Crystal	Symmetry	System	measured	Method	Remark	Result
Sc4Se5S	Pm	-	-	vdW-DF2	doubtful	me* 1.01 m_e
orthorhombic WPt4Pd intermetallic	Pmmm	-	-	r2SCAN	-	a 2.761 Å; unit cell dimension b 3.983 Å; cell length c 8.294 Å; ρ 19.50 g/cm3; average nearest-neighbor distance 2.712 Å; average distance between W and its 12 nearest neighbours 2.759 Å
orthorhombic RbInSe (rubidium indium selenide)	Cmcm	under uniaxial strain of +1% in the [010] direction	-	r²SCANh	-	theoretical VBM–CBM gap 0.57 eV
tetragonal BaGa2Ge2 (barium gallium germanide)	I4/mmm	lattice fixed to that of BaSn2Ge2	-	HSE06	-	N(E) within ~0.2 eV of EF 0.595 states/eV per atom
orthorhombic TiAg4Al intermetallic	Cmmm	-	-	r2SCAN	-	N(E) within ~0.2 eV of EF 0.380 states/eV per atom
tetragonal MgVGe (magnesium vanadium germanide)	P4/nmm	under 4 GPa pressure	-	r²SCAN+SOC	-	N(E) within ~0.2 eV of EF 0.505 states/eV per atom
cubic TaIrSi (tantalum iridium silicide)	F-43m	-	TaIrSi (Pnma): volume = 14.64 Å³/atom (diffraction)	r2SCAN	-	V/N 17.3 A^3/atom
tetragonal MgAu2GeO4	I-4	-	-	PBEsol	-	formation energy per atom -1.01 eV atom⁻¹
orthorhombic Sc3NiCu2 intermetallic	Cmmm	under 6 GPa pressure	-	CHGNet 0.3.0 (machine-learned potential)	-	V/N 15.8 A^3/atom
AlSiSe	R-3m	-	-	LDA	-	formation energy per atom -0.50 eV atom⁻¹
orthorhombic ZrPd2 intermetallic	Fddd	-	-	WC	-	N(E) within ~0.2 eV of EF 0.372 states/eV per atom
Al2B6N5P3	P3m1	-3% biaxial strain in the (0001) plane	-	PET-OMAD-S (machine-learned potential)	-	V/N 8.8 A^3/atom
tetragonal Ag2WS4 (silver tungsten sulfide)	I-42m	-	-	GLLB-SC	-	theoretical VBM–CBM gap 2.03 eV
NiFBr	P21/m	-	-	rVV10	-	maximum zone-centre vibrational frequency of the computational cell 352.3 1/cm; maximum atom-resolved spin moment 1.531 Bohr magnetons
rhombohedral ScAs3Se6	R3m	-	-	r²SCAN+D3(BJ)	-	a 3.785 Å; cell length c 55.90 Å; ρ 5.339 g/cm3; average nearest-neighbor distance 2.643 Å
triclinic SrLiAuGeS2Se2	P1	-	-	HISS	-	speed of sound (shear waves, polycrystal) 1.774 km s⁻¹; Debye temperature (elastic) 204.7 K
Sr3InO	Pm-3m	-	-	SevenNet-0 (machine-learned potential)	-	polycrystalline longitudinal sound velocity 4.126 km s⁻¹; speed of sound (shear waves, polycrystal) 2.241 km s⁻¹; Debye temperature (elastic) 244.2 K
tetragonal Ba3SiS5	I4/mcm	-	-	r²SCAN+D3(BJ)	-	me* 1.24 m_e
4H-SnS2	P63mc	-	SnS2 (P-3m1): highest zone-centre phonon = 339 cm⁻¹ (single crystal, room-temperature far-infrared reflectivity)	HSE06+D3	without LO-TO splitting	highest optical phonon frequency at Γ 371 1/cm
trigonal Sc3Zn2Ga intermetallic	P-3m1	-1.6% isotropic strain within the (0001) plane	-	PET-OMat-S (machine-learned potential)	-	softest optical mode frequency at q = 0 (negative if unstable) 100.8 1/cm
orthorhombic Ga2AlSb3 (gallium aluminum antimonide)	C2221	-	-	PBEsol	-	theoretical VBM–CBM gap 0.45 eV
cristobalite-type PNO	I212121	-	-	MACE-MPA-0 (machine-learned potential)	-	V/N 13.2 A^3/atom
trigonal SnSeTe	P-3m1	-	-	rev-vdW-DF2	-	N(E) within ~0.2 eV of EF 0.619 states/eV per atom
tetragonal Li2PbGeS4	I-42m	lattice fixed to that of Li2PbGeSe4	-	r2SCAN	without LO-TO splitting	highest optical phonon frequency at Γ 357 1/cm
trigonal PbRu2O6 (lead ruthenium oxide)	P-31m	-	-	PBEsol	-	formation energy per atom -1.06 eV atom⁻¹
cubic CaIn3 intermetallic	Pm-3m	-	-	HSEsol	doubtful	⟨vF⟩ 9.575 10⁵ m/s
tetragonal AlBN2	P-4m2	-	-	HSE06	-	theoretical VBM–CBM gap 4.45 eV
tetragonal Al4CN2O	I-42m	-	-	BLYP	-	V/N 11.3 A^3/atom
rhombohedral RbRhS2 (rubidium rhodium sulfide)	R-3m	lattice fixed to that of KRhS2	-	r²SCANh	-	theoretical Eg^dir 2.223 eV
cubic LaAu4Zn intermetallic	F-43m	-	-	HSE06	-	N(E) within ~0.2 eV of EF 0.489 states/eV per atom
rhombohedral Mg2Co3Ga intermetallic	R-3m	-1% isotropic strain within the (0001) plane	-	r2SCAN	-	net magnetization 0.70 μ_B/atom
PtCoO2 delafossite	-	-	-	GAM	-	N(E) within ~0.2 eV of EF 0.272 states/eV per atom; ⟨vF⟩ 3.911 10⁵ m/s